## Y3C2 in P-3m1
r2SCAN+rVV10 results
heat of formation: -0.43 eV atom⁻¹

## Tl3LaCu2S4 in C2/m, temperature: 300
Boltzmann equation in PET-MAD, on a structure that the potential relaxed and DFT didn't results
direction-averaged lattice thermal conductivity at 300 K from the phonon BTE with a machine-learning interatomic potential: 0.43 W/m-K
lattice thermal conductivity along the most conductive direction at 300 K from the Boltzmann transport equation with a machine-learned potential: 0.66 W/m-K
min. principal κ_L (300 K, BTE, MLIP): 0.29 W/m-K
MLIP-based Boltzmann-transport lattice thermal conductivity anisotropy (highest/lowest direction) at 300 K: 2.29
κ_L,avg (300 K, isotopically pure, BTE, MLIP): 0.43 W/m-K
MLIP-BTE average phonon linewidth normalized by frequency at 300 K: 7.5 %

## PtO in P42/mmc
PET-MAD, harmonic (on a structure that the potential relaxed and DFT didn't) results
MLIP-predicted lowest ω_opt(Γ) (< 0 if imaginary): 147 cm^-1
maximum phonon frequency at Γ from a machine-learned interatomic potential (no NAC): 677 cm^-1
lowest vibrational wavenumber among modes that double the unit cell (machine-learned force field, negative when imaginary): 54 cm^-1
most negative phonon frequency (MLIP, 0 if no imaginary modes): 0 cm^-1
phonon ω_max (MLIP): 683 cm^-1
MLIP-predicted mean phonon wavenumber: 370 cm^-1
experimental value: highest zone-centre phonon = 657 cm⁻¹ (B1g, highest of Raman-active modes only, Raman scattering)

## TlEr2In3O9 in P63cm, temperature: 300
DFT (r2SCAN) results
LTC in the direction of easiest heat flow at 300 K from the phonon Boltzmann equation at the r2SCAN level: 3.99 W/m-K
lattice contribution to the thermal conductivity at 300 K (directional average, single isotope per element, r2SCAN + BTE): 3.40 W/m-K
4ph scattering rate Γ_4ph normalised by the total rate for heat-carrying modes at 300 K (BTE with r2SCAN force constants): 10 %
phonon MFP at 50% of cumulative κ_L at 300 K from the Boltzmann transport equation with r2SCAN: 40.2 nm

## Y2Cu2In in P4/mbm, wavelength: 633, thickness: 10
PBE, from the optical spectrum results
Drude plasma frequency: 3.82 eV

## NaScCr2O8 in I-4m2
hybrid DFT (HSE06) results
calculated bandgap: 3.24 eV

## Ho2RuGa in P4/mmm
PBEsol, harmonic results
PBEsol average force constant of ruthenium: 97 N/m

## SrPbAlNbO6 in F-43m
DFT (r2SCAN) results
ρ: 7.10 g/cm3
crystal binding energy relative to isolated atoms: 5.99 eV atom⁻¹

## TiGeO4 in P21/c
DFT (r2SCAN) results
ρ: 5.18 g/cm3
energy above the lowest-energy combination of other phases: 46 meV/atom
crystal binding energy relative to isolated atoms: 5.85 eV atom⁻¹

## CdRh2O4 in Fd-3m
GW (G0W0@r2SCAN) results
calculated bandgap: 2.17 eV

## BaC4O4 in I4/mcm
DFT (r2SCAN) results
calculated minimum direct band gap: 3.12 eV

## YPtSi in I41md
DFT (r2SCAN) results
heat of formation: -1.28 eV atom⁻¹

## LiBH4 in P3m1
DFT (PBE) results
magnetic moment per atom: 0.00 μ_B/atom

## Sr3CdZn5O9 in Cc
r2SCAN, of the electrons alone, at long wavelengths results
optical refractive index: 1.972
optical birefringence: 0.026

## PdZrCl6 in C2/m
HSE06+D3 results
volume: 25.5 Å³/atom

## ilmenite-type NaBiO3
r2SCAN with independent particles and r2SCAN's gap, at long wavelengths results
independent-particle birefringence Δn in the long-wavelength limit: 0.108
long-wavelength refractive index (IPA): 2.12

## beta-SrCN2 in R-3m
r2SCAN+rVV10 results
volume: 17.0 Å³/atom
experimental value: volume = 17.12 Å³/atom (293 K, diffraction)

## α-MoGe2
DFT (r2SCAN) results
ρ: 8.49 g/cm3
energy above the lowest-energy combination of other phases: -77 meV/atom
crystal binding energy relative to isolated atoms: 4.60 eV atom⁻¹
Fermi-level density of states: 0.10 per eV per atom
experimental value: MoGe2 (β, MoSi2 type, I4/mmm): density = 8.91 g/cm³ (X-ray)

## LaYFe4B4 in P4/mmm
DFT (r2SCAN) results
maximum local magnetic moment: 1.53 μB
saturation magnetisation μ_0M_s: 0.00 T
magnitude of the spin polarisation of the Fermi-level density of states: 0.0 %
ferromagnetic stabilization energy relative to the lowest competing magnetic order: -7 meV per magnetic atom

## ZrV2O6F2 in P-3m1
DFT (r2SCAN) results
heat of formation: -2.99 eV atom⁻¹

## MgHgPO4 in P1
r2SCAN+rVV10 results
ρ: 5.00 g/cm3
energy above the lowest-energy combination of other phases: 69 meV/atom
crystal binding energy relative to isolated atoms: 4.73 eV atom⁻¹

## Pb3O4 in P42/mbc
DFT (r2SCAN) results
electron DOS mass: 0.40 mₑ
electron effective mass in the lightest direction: 0.40 mₑ
largest principal value of the conduction-band effective mass tensor: 0.45 mₑ
CB to CB+1 separation ΔE at the CBM k-point: 1.10 eV
hole density-of-states effective mass: 3.19 mₑ
smallest principal effective mass of holes: 1.48 mₑ

## GaNbTe in P4/nmm
DFT (r2SCAN) results
heat of formation: -0.40 eV atom⁻¹

## Mg2Ga2O5 in C2/m
r2SCAN, averaged at 300 K results
average hole effective mass: 5.57 mₑ